DFT results

1. RuNiAl2 in P4/mmm: GGA-PBE lattice constant a 3.003 Å, lattice constant c 5.720 Å, density 6.878 g/cm³, mean distance to the nearest neighbour 2.560 Å, shortest distance from Ru to its first shell of neighbours 2.560 Å, longest distance from Ru to its first shell of neighbours 3.003 Å
2. Cr1 Mo1 N2 in P-3m1, No. 164, P-3m1 configuration, 62% heteroatomic pairs: r²SCAN (remark: doubtful: it includes the strain energy of another functional's geometry) energy relative to the Cm order 4.141 meV/atom
3. B2 N1 P1 in P3m1, No. 156: LDA bulk modulus 229 GPa
4. TaNb3Co8 in P3m1, spins ferromagnetic: GGA-PBEsol (remark: doubtful) net magnetic moment 0.19 μB/atom
5. wurtzite BN: HSE03 calculated band gap 6.31 eV; vs observed: BN (hexagonal (α-BN), P63/mmc): band gap 6.0 eV (approximate)
6. Ag1 Cs1 O1 in I4/mmm, No. 139, initial symmetry I4/mmm: MACE-MPA-0 (machine-learned potential) volume 28.2 Å³/atom; vs observed: volume 26.96 Å³/atom (diffraction)
7. Ca1 O6 Sn2 Sr1 in P4/mmm, No. 123: MACE-MPA-0 (machine-learned potential) volume 13.7 Å³/atom
8. Ir2 Ta1 V1 in P4/mmm, No. 123: GGA-PBE density of states within about 0.2 eV of the Fermi level 0.915 states/eV per atom, mean Fermi velocity 4.151 10⁵ m/s
9. Ge1 Li2 S6 W1 in R3, No. 146: GGA-PBE calculated band gap 0.00 eV
10. Al4 In1 N6 Sc1 in Cm, No. 8, +0.75% biaxial strain parallel to (010): PET-MAD-S 1.6 (machine-learned potential) energy relative to the unstrained cell 1.299 meV/atom, mean in-plane stress, positive in tension 2.396 GPa
11. hexagonal-diamond Ge in P63/mmc: GFN1-xTB (tight binding) lowest optical phonon at the zone centre (negative if imaginary) 48.71 cm⁻¹
12. NaNb2O5 in Cmmm: MACE-MPA-0 (machine-learned potential) volume 12.9 Å³/atom